LuCrO3 (space group Pnma); PBEsol (remark: not the ground state); cell length a 5.494 Å; lattice parameter b 7.426 Å; c lattice constant 5.123 Å; calculated density 8.738 g/cc; mean nearest-neighbour distance 2.010 Å; shortest Lu nearest-neighbour distance 2.167 Å; vs expt.: a = 5.502, b = 7.481, c = 5.179 Å (orthorhombic perovskite (GdFeO3 type), 295 K, Pnma setting, neutron powder diffraction, on the paper's own axes)
Al2NCl (space group P3m1), at 2 GPa; rVV10; cell length a 3.148 Å; c lattice constant 32.17 Å; calculated density 2.489 g/cc; mean nearest-neighbour distance 2.172 Å; shortest Cl nearest-neighbour distance 2.515 Å; maximum distance from Cl to its first-shell neighbors 2.541 Å
CGe9 (space group Cm, no. 8), ε_biax = +1.5% in the (010) plane; PBEsol; cell length a 12.96 Å; lattice parameter b 3.837 Å; c lattice constant 9.614 Å; calculated density 5.307 g/cc; mean nearest-neighbour distance 2.294 Å; shortest C nearest-neighbour distance 2.030 Å
Fe7Co5Ni2 (space group Cmmm); PBE; cell length a 4.017 Å; lattice parameter b 28.10 Å; c lattice constant 2.862 Å; calculated density 8.256 g/cc; mean nearest-neighbour distance 2.457 Å; shortest Ni nearest-neighbour distance 2.453 Å